Simulation summary

Within PET-OMat-S (machine-learned potential), AsBInN [R3m] is found to have a c44 of 26.08 GPa.

GeNiSiTi [Pm] was studied in MACE-MPA-0 (machine-learned potential), where its ΔHf equals -0.38 eV atom⁻¹.

intermetallic Ti₃MoCo₂ [Fmm2] (+3% axial strain along [100] at fixed cross-section) was studied in SevenNet-0 (machine-learned potential), where its E_strained − E_unstrained equals 7.827 meV per atom and its uniaxial stress (tension positive) equals 5.647 GPa.

Within PET-OMat-S (machine-learned potential), TiVO4 [Cmmm] is found to have a volume of 10.5 Å³ per atom.

Within HSE06@PBE, a nanosheet of GaIn₃SSe₃ (under an in-plane biaxial strain of +2.4%) (remark: doubtful) is found to have a VBM depth below vacuum of 6.25 eV.

Experimentally, unstrained SiC (4H, P63mc) has a band gap of 3.3 eV (indirect). 4H-SiC [P63mc] (-2.4% biaxial strain in the (0001) plane, other dimensions held) was studied in PBE0, where its calculated Eg equals 3.95 eV.

A nanosheet of ReS₃SeW was studied in GGA-PBEsol (remark: doubtful), where its workfunction equals 4.46 eV.

Within PET-OMat-S (machine-learned potential), SrCd3F8 [Pm-3m] (at 6 GPa) is found to have a volume of 13.7 Å³ per atom.

Within SevenNet-l3i5+D3(BJ) (machine-learned potential), InGaSe₂ (indium gallium selenide) [P6₃mc] is found to have a c44 of 6.89 GPa.

Within GGA-PBE, HfMoN2 [P-6m2] (+1% biaxial strain in the (0001) plane) is found to have a unit-cell parameter a of 3.035 angstrom, a lattice constant c of 5.516 angstrom, a calculated density of 11.42 g/cm³, a mean nearest-neighbour (NN) spacing of 2.211 angstrom, a smallest first-neighbour distance of hafnium of 2.268 angstrom and a longest Hf–neighbour distance in the first coordination sphere of 2.268 angstrom.

Within GGA-PBE, NbCrCN [P3m1] is found to have a density of states N(E) averaged over approximately EF ± 0.2 eV of 0.520 states/eV per atom, an average band velocity magnitude at EF of 2.592 10⁵ m/s, an intraband plasma frequency ωp (isotropic average) of 3.584 eV, an ab-plane unscreened plasma frequency of 3.949 eV, a c-axis Drude plasma frequency of 2.708 eV and a (ρλ)_avg over directions of 12.85 10⁻¹⁶ Ω m².

Experiment gives SeZn (F-43m) a volume of 22.76 Å³/atom (diffraction). zinc-blende SeZn [F4̄3m] was studied in GGA-PBEsol, where its volume equals 22.4 Å³ per atom.